With GGA-PBE, we obtain for TaW4CN4 (space group P-6m2) an enthalpy of formation of -0.3 eV/atom.
With GGA-PBEsol, we obtain for H2Mg2SiO5 (space group Imm2) (-1% (001) biaxial strain) an electron effective mass of 0.46 mₑ.
With GGA-PBE, we obtain for Ta2W3MoN6 (space group P3m1) (+3% (11-20) biaxial strain) a density of states N(E) averaged over approximately EF ± 0.4 eV of 0.621 states/eV per atom, a total energy per atom referenced to zero strain of 26.81 meV/atom and an average in-plane stress (tensile positive) of 12.31 GPa.
Calculations on ordered Hf0.5Zr0.5O2 (space group P-4m2) with GW (G0W0@PBE) yield a calculated min. direct gap of 6.064 eV.
Calculations on fcc Cu with r²SCAN yield an electronic DOS g(EF) of 0.286 states/eV per atom, an average vF of 11.43 10⁵ m/s, a G_Hill of 57.83 GPa, an E_Hill of 155.3 GPa, an elastic stiffness constant C11 of 202.6 GPa and an elastic stiffness constant C12 of 145.1 GPa. In the lab, Cu (Fm-3m) shows a shear modulus of 45.4 GPa (polycrystal, 295 K, reviewed average of published measurements), a Young's modulus of 117 GPa (hard temper), a C11 of 168 GPa (fcc, single crystal) and a C12 of 124.9 GPa (fcc).
Calculations on rock-salt CdS (space group Fm-3m) with WC (remark: doubtful: the gap is so narrow that the bands may be crossed or inverted) yield a calculated E_gap of 0.1 eV. In the lab, CdS (greenockite, P63mc) shows a band gap of 2.4 eV.
With GGA-PBE, we obtain for Sr2TiRuO6 (space group P4/mmm) a net magnetization of 0.1 Bohr magnetons per atom.
With r²SCAN, we obtain for zeta-Mn2N (space group Pbcn) a density of states N(E) averaged over approximately EF ± 0.4 eV of 0.456 states/eV per atom, a spin polarisation of the electronic states near the Fermi level of -7.37 % and a maximum site-projected spin moment of 2.613 μ_B. As measured, it has an ordered moment of 1.4 μB (ξ-Fe2N type, for Mn, 230 K, neutron diffraction).
With vdW-DF-C09, we obtain for Heusler LaAg2In a density of states N(E) averaged over approximately EF ± 0.2 eV of 0.393 states/eV per atom and an average vF of 6.110 10⁵ m/s.
Calculations on Sc3BN4 (space group P3m1) with GGA-PBE yield a cell volume per atom of 13 Å³ per atom.
Calculations on SrGeTi2O6 (space group P4mm) with GGA-PBE yield a harmonic mean of the directional hole effective masses of 0.654 mₑ.
Calculations on LiLa4NiO8 (space group Cmmm) with r²SCAN yield a net magnetization of 0.1 Bohr magnetons per atom.
Calculations on SrCoOS (space group Pmmm) with GGA-PBE yield a density of 4.380 g cm⁻³, an avg. NN distance rNN of 2.253 Å, an a-axis lattice constant of 3.883 Å, a unit-cell parameter b of 4.170 Å, a lattice constant c of 4.556 Å and a ⟨d⟩ from the Co site to its 4 NNs of 2.110 Å.
Calculations on MgZnCl4 (space group P2/m) with PET-OMat-S+D3(BJ) (machine-learned potential) yield an enthalpy of formation of -1.7 eV/atom.
Calculations on α-PbF2 (space group Pnma) (-1% (010) biaxial strain) with GGA-PBEsol yield a calculated E_gap of 4.2 eV. As measured, unstrained PbF2 (cubic, Fm-3m) has a band gap of 5.0 eV.
With HSE06, we obtain for a sheet of Sb2Te3 (+1% biaxial strain in its plane) a calculated min. direct gap of 1.140 eV.
Calculations on Ag3AuCl4 (space group P-43m) with PBEsol+U yield a harmonic mean of the directional hole effective masses of 0.545 mₑ.
Calculations on Mg7PbSe6Te2 (space group Amm2) (+2.4% uniaxial strain along [001]) with PBE+D3(BJ) yield an electron effective mass of 0.61 mₑ.
Calculations on zinc-blende GaAs with PBE+rVV10L yield a bulk modulus B of 64 GPa. Experiment gives it a bulk modulus of 75 GPa (cubic).
With GGA-PBE, we obtain for a free-standing 2D crystal of CoCl2 (isotropic in-plane strain of +3.6%) (remark: without LO-TO splitting) an ω_max(Γ) of 226 cm^-1.
Calculations on BaCaTi2O6 (space group P4/mmm) (cell parameters taken from BaSrTi2O6) with GGA-PBE yield an avg. NN distance rNN of 2.137 Å and a ⟨d⟩ from the Ca site to its 12 NNs of 2.767 Å.
Calculations on normal spinel MnGa2O4 with r²SCAN (remark: doubtful) yield a harmonic mean of the directional hole effective masses of 3.515 mₑ.
Calculations on MoSSe (space group P-6m2) (-2.25% equibiaxial strain in (0001), other strain components zero) with GFN1-xTB (tight binding) (remark: doubtful: it relaxed to a cell whose proportions differ from the given one's by over 8%) yield a harmonic mean of the directional hole effective masses of 1.522 mₑ, a total energy per atom referenced to zero strain of 10.70 meV/atom and an average in-plane stress (tensile positive) of -4.188 GPa.
With GFN1-xTB (tight binding), we obtain for 4H-SiC (space group P63mc) an energy relative to the P3m1 phase of -435.1 meV/atom.